Simulation summary

PtVSi in F-43m
functional: PBEsol
remark: without LO-TO splitting
top zone-centre optical mode: 292 cm⁻¹

hcp scandium, at 3 GPa
functional: PBE
remark: without LO-TO splitting
top zone-centre optical mode: 247 cm⁻¹
measured: Sc (P63/mmc) at ambient pressure: highest zone-centre phonon = 230.5 cm⁻¹ (inelastic neutron scattering)

TaVS5 in Pmm2
functional: LDA
formation energy: -0.67 eV per atom

CrN in P-6m2
functional: PBE
average DOS within approximately ±0.2 eV of the Fermi level: 0.709 states/eV per atom
mean Fermi velocity ⟨v_F⟩: 3.308 10⁵ m/s
Hill shear modulus: 231.0 GPa
Young's modulus (Voigt–Reuss–Hill average): 569.5 GPa
elastic stiffness constant C11: 678.2 GPa
elastic stiffness constant C12: 168.2 GPa
measured: CrN (Fm-3m): Young's modulus = 400 GPa (298 K)